Simulation summary

Within PBEsol, γ-germanium nitride (Fd-3m) (-2.4% biaxial strain in the (110) plane, other dimensions held) is found to have a calculated smallest direct gap of 2.100 eV.
Within HSE06+D3, Xe (xenon) (P6_3/mmc) (at 3 GPa) is found to have a calculated smallest direct gap of 7.612 eV and a hole mass (harmonic mean over directions) of 0.987 m_e. In experiments on Xe (Fm-3m) at ambient pressure, the band gap is 9.3 eV (6 K, Wannier fit to the exciton series in reflectivity).
C2H18CdN2O12S2 (P-1) (at 1 GPa) was studied in HSE06+D3(BJ), where its calculated smallest direct gap equals 6.972 eV and its hole mass (harmonic mean over directions) equals 3.539 m_e.
Within HSE06@PBE, HfOS (hafnium oxysulfide) (P2_13) (-1.5% uniaxial strain along [001]) is found to have a calculated smallest direct gap of 4.857 eV.
Within HISS, C7H5P (Pc) (at 1.5 GPa) is found to have a calculated smallest direct gap of 4.095 eV.
Within HISS, C6FI2N3O6 (C2) (at 0.5 GPa) is found to have a calculated smallest direct gap of 3.445 eV.
Within RS-DDH, NbNa3S2Se2 (Cmm2) (on the lattice of Ag3NbS2Se2) is found to have a calculated smallest direct gap of 4.217 eV.
Within HSE06, AgBiOSe (P4/nmm) is found to have a calculated smallest direct gap of 1.333 eV.